First-principles data

Crystal; Symmetry; Method; Result; experimental value
Cl2Cu9O18V4; P-1, #2; r2SCAN; "gap slope with pressure -10.5 meV/GPa; computed gap slope with log volume 0.54 eV; computed least direct gap slope with log volume 1.09 eV; log moment slope with log volume 0.15; hydrostatic bulk modulus 51.6 GPa"; -
C16H10ClN3O2Zn; P21/m, #11; r2SCAN+rVV10; "gap slope with pressure -108 meV/GPa; computed gap slope with log volume 2.01 eV; computed least direct gap slope with log volume 1.70 eV; hydrostatic bulk modulus 18.6 GPa"; -
B12BrH12Rb3; R-3m, #166; r2SCAN; "gap slope with pressure 136 meV/GPa; computed gap slope with log volume -2.30 eV; computed least direct gap slope with log volume -2.62 eV; hydrostatic bulk modulus 16.8 GPa"; -
Sr2YAg5S6; C2/m; r2SCAN; "gap slope with pressure -40.3 meV/GPa; computed gap slope with log volume 2.48 eV; hydrostatic bulk modulus 61.5 GPa"; -
CsFe4HC13O13; Cc, #9; r2SCAN+rVV10; "gap slope with pressure 9.6 meV/GPa; computed gap slope with log volume -0.11 eV; computed least direct gap slope with log volume -0.06 eV; hydrostatic bulk modulus 11.6 GPa"; -
BiGaTe3; P21/m; r2SCAN+rVV10; "gap slope with pressure -6.2 meV/GPa; computed gap slope with log volume 0.12 eV; computed least direct gap slope with log volume 0.13 eV; hydrostatic bulk modulus 19.7 GPa"; -
C2H4LiO5P; P21/c; r2SCAN+rVV10; "gap slope with pressure -41.5 meV/GPa; computed gap slope with log volume 1.13 eV; computed least direct gap slope with log volume 0.90 eV; hydrostatic bulk modulus 27.2 GPa"; -
CaLaTi2O6; P2; r2SCAN+U; "gap slope with pressure -28.4 meV/GPa; computed gap slope with log volume 5.00 eV; log moment slope with log volume 0.39; hydrostatic bulk modulus 176 GPa"; -
AuCa2P; P21/m, #11; r2SCAN; "gap slope with pressure -19.2 meV/GPa; computed gap slope with log volume 1.10 eV; computed least direct gap slope with log volume 1.75 eV; hydrostatic bulk modulus 57.2 GPa"; -
NO6TeY; Cmce, #64; r2SCAN+rVV10; "gap slope with pressure -67.2 meV/GPa; computed gap slope with log volume 2.39 eV; computed least direct gap slope with log volume 2.39 eV; hydrostatic bulk modulus 35.6 GPa"; -
N2Sr2Zn; I4/mmm, #139; r2SCAN; "gap slope with pressure 15.2 meV/GPa; computed gap slope with log volume -1.09 eV; computed least direct gap slope with log volume -1.09 eV; hydrostatic bulk modulus 71.6 GPa"; -
Ba2O9P2Te; P-1, #2; r2SCAN; "gap slope with pressure 3.3 meV/GPa; computed gap slope with log volume -0.18 eV; computed least direct gap slope with log volume -0.05 eV; hydrostatic bulk modulus 53.5 GPa"; -
Ca3S2Se; P-3m1, #164; r2SCAN; "gap slope with pressure -41.6 meV/GPa; computed gap slope with log volume 2.41 eV; computed least direct gap slope with log volume 1.47 eV; hydrostatic bulk modulus 58.0 GPa"; -
P2S6Sn; R3, #146; r2SCAN+rVV10; "gap slope with pressure 36.1 meV/GPa; computed gap slope with log volume -0.76 eV; computed least direct gap slope with log volume 0.24 eV; hydrostatic bulk modulus 21.1 GPa"; -
Cu2O5Sc2Se2Sr3; I4/mmm, #139; r2SCAN; "gap slope with pressure 74.5 meV/GPa; computed gap slope with log volume -6.76 eV; computed least direct gap slope with log volume -6.76 eV; hydrostatic bulk modulus 90.7 GPa"; -
BaFe4O7Y; P21, #4; r2SCAN+U; "gap slope with pressure -14.9 meV/GPa; computed gap slope with log volume 1.71 eV; computed least direct gap slope with log volume 1.21 eV; log moment slope with log volume 0.11; hydrostatic bulk modulus 115 GPa"; -
C11H11CdNO5; P-1, #2; r2SCAN+rVV10; "gap slope with pressure -124 meV/GPa; computed gap slope with log volume 1.51 eV; computed least direct gap slope with log volume 1.36 eV; hydrostatic bulk modulus 12.1 GPa"; -
Ca2SSe; P4/mmm, #123; r2SCAN; "gap slope with pressure -41.3 meV/GPa; computed gap slope with log volume 2.32 eV; computed least direct gap slope with log volume 2.32 eV; hydrostatic bulk modulus 56.2 GPa"; -
Gd2Zr2O7; Fd-3m; r2SCAN; "gap slope with pressure -12.7 meV/GPa; computed gap slope with log volume 2.25 eV; computed least direct gap slope with log volume 2.12 eV; log moment slope with log volume 0.03; hydrostatic bulk modulus 177 GPa"; bulk modulus = 174 GPa (ultrasonic pulse-echo)
CsNaO3Ti; Cmcm, #63; r2SCAN; "gap slope with pressure -1.7 meV/GPa; computed gap slope with log volume 0.09 eV; computed least direct gap slope with log volume -0.36 eV; hydrostatic bulk modulus 55.2 GPa"; -
Sr10(PO4)6S; P-3; r2SCAN; "gap slope with pressure 26.9 meV/GPa; computed gap slope with log volume -2.09 eV; computed least direct gap slope with log volume -2.09 eV; hydrostatic bulk modulus 77.5 GPa"; -
Ir2Se4Zn; Fd-3m, #227; r2SCAN; "gap slope with pressure 11.1 meV/GPa; computed gap slope with log volume -1.12 eV; computed least direct gap slope with log volume -0.80 eV; hydrostatic bulk modulus 101 GPa"; -
Ge2O7Sr3; I4/mmm, #139; r2SCAN; "gap slope with pressure 66.3 meV/GPa; computed gap slope with log volume -10.1 eV; computed least direct gap slope with log volume -10.2 eV; hydrostatic bulk modulus 152 GPa"; -
MnS2; P-3m1, #164; r2SCAN+rVV10; "gap slope with pressure -38.0 meV/GPa; computed gap slope with log volume 1.05 eV; computed least direct gap slope with log volume 1.10 eV; log moment slope with log volume 0.26; hydrostatic bulk modulus 27.6 GPa"; MnS2 (hauerite, Pa-3): bulk modulus = 76 GPa (powder, isothermal, static compression)